Computed values

When KBr (Fm-3m) is measured, the volume is 35.69 Å³/atom (diffraction). Calculations on CsCl-type KBr with DFT (PBEsol) yield a volume per atom of 30.4 Å^3/atom.
Calculations on trigonal WVS₃Se (P3m1, no. 156) with PBE+D3(BJ) yield a volume per atom of 17.5 Å^3/atom.
With rVV10, we obtain for monoclinic Pb₃GeO₄ (Cm, no. 8) a volume per atom of 18.4 Å^3/atom.
With r2SCAN+rVV10, we obtain for cubic Pb₃SnO (Pm-3m, no. 221) a volume per atom of 25.2 Å^3/atom.